Ga₂Al₂SbAs₃ [Amm2, no. 38] (+1.5% uniaxial strain along [010], other dimensions held) was studied in HSE, where its calculated Eg^dir equals 1.083 eV.

Within r²SCAN, half-Heusler NiTiSb is found to have a near-Fermi-level density of states (DOS, window half-width ≈ 0.2 eV) of 0.942 states/eV per atom and a ⟨vF⟩ of 2.714 10⁵ m/s.

Within r²SCAN, MoZrS₄ [Cmmm, no. 65] is found to have a calculated VBM–CBM gap of 0.0 eV.

Within rSCAN, CrSBr [Pmmn, no. 59] (-1.6% uniaxial strain along [001]) is found to have a maximum local spin moment of 2.876 Bohr magnetons. In the lab, unstrained CrSBr (orthorhombic FeOCl-type, Pmmn) shows an ordered moment of 3.09 μB (for Cr, 1.8 K, neutron powder diffraction).

FeNiO2 [P4/mmm] was studied in GGA-PBEsol (remark: without LO-TO splitting), where its highest optical phonon frequency at Γ equals 426 cm^-1.

Mg₄AlNbO₈ [I-4, no. 82] (+3.38% shear strain between [001] and [100]) was studied in GGA-PBE, where its mean nearest-neighbor separation equals 1.862 Å, its shortest bond length from Nb to its first coordination sphere equals 1.857 Å and its maximum distance from Nb to its first-shell neighbors equals 1.865 Å.

Within GGA-PBE, Ag₃NiAl₄ [R3, no. 146] is found to have a ΔEf of -0.1 eV per atom.

InAgTi₂O₆ [I-42m, no. 121] was studied in GGA-PBE, where its minimum optical phonon frequency ω_min at the Γ point (imaginary modes negative) equals -180.7 cm^-1.

Na₂TaNbO₆ [R-3, no. 148] was studied in GGA-PBEsol (remark: doubtful), where its average electron effective mass equals 0.47 m_0.

BaTiO3 [Amm2] (+2% biaxial strain in the (001) plane) was studied in GGA-PBEsol, where its energy relative to the unstrained structure equals 10.06 meV per atom and its mean in-plane stress σ∥ (positive = tensile) equals 6.423 GPa.

Within GGA-PBE, HfN [P6₃/mmc, no. 194] (-0.5% biaxial strain in the (0001) plane) is found to have a calculated VBM–CBM gap of 0.0 eV. As measured, unstrained HfN (Fm-3m) has a band gap of 0 eV (a metal, no gap).

Within LDA, B₆N₅As [R32, no. 155] is found to have a calculated VBM–CBM gap of 1.5 eV.

Cs₂AgAlCl₆ [Fm-3m, no. 225] was studied in GGA-PBEsol (remark: without LO-TO splitting), where its highest optical phonon frequency at Γ equals 315 cm^-1.

Within SevenNet-0 (machine-learned potential), InGaAsSb [Pmm2, no. 25] (remark: without LO-TO splitting) is found to have a highest optical phonon frequency at Γ of 197 cm^-1.

Zr₂Si₃C₃Sn₂ [R3m, no. 160] (on the lattice of Ge2Si3C3Sn2) was studied in GGA-PBE, where its mean nearest-neighbor separation equals 2.151 Å and its mean radius of the first coordination shell around the zirconium site equals 2.531 Å.

WTiO4 [Cmmm] (+2.4% uniaxial strain along [010]) was studied in CHGNet 0.3.0 (machine-learned potential) (remark: doubtful: it relaxed to a cell whose proportions differ from the given one's by over 8%), where its V/N equals 12 Å3/atom.